When orthorhombic Cs₂La₂Sb₂O [Imm2, no. 44] is calculated with DFT-PBE, the cell volume per atom is 35.9 A^3/atom.
When CuFeC2O6 [R-3] is calculated with DFT-PBE, the cell volume per atom is 9.8 A^3/atom.
When K4ZnP2 [R-3m] (+3% shear strain between [0001] and [1-100]) is calculated with HSE06@PBE, the computed min. direct gap is 1.686 eV.
We ran DFT-PBEsol on GaInN2 [R-3m] (remark: without LO-TO splitting) and found that its ω_max(Γ) is 562 1/cm.
When LaTeCl [P4/nmm] (-3.6% uniaxial strain along [110]) is calculated with DFT-r2SCAN, the unit-cell edge length a is 4.487 angstrom, the length of lattice vector c is 8.415 angstrom, the theoretical density is 5.924 g cm⁻³, the ⟨dNN⟩ is 3.104 angstrom, the min. Cl–1NN distance is 3.018 angstrom and the largest Cl–ligand distance in the first coordination shell is 3.238 angstrom. Experiment gives unstrained LaTeCl (P4/nmm) a = 4.517, c = 8.274 Å (X-ray diffraction).
We ran PBE+U on cubic Hf₃SnO₈ [Pm3̄m, no. 221] and found that its harmonic mean of the directional hole effective masses is 0.936 m_0.
When gamma-potassium nitrate (+3% uniaxial strain along [1-100]) is calculated with DFT-PBE, the unit-cell edge length a is 5.634 angstrom, the theoretical density is 2.006 g cm⁻³, the ⟨dNN⟩ is 1.586 angstrom, the min. N–1NN distance is 1.269 angstrom, the largest N–ligand distance in the first coordination shell is 1.273 angstrom and the average lateral strain is -1.046 %. In the lab, unstrained KNO3 (Pnma) shows a density of 2.109 g/cm³ (specific gravity). In the lab, unstrained KNO3 (R3m) shows a = 5.433, c = 8.825 Å (123 K, diffraction).
We ran optB88-vdW on trigonal tin nitride (Sn₃N₄) [P31c, no. 159] and found that its computed min. direct gap is 0.571 eV. When Sn3N4 (γ, spinel, Fd-3m) is measured, the band gap is 1.55 eV.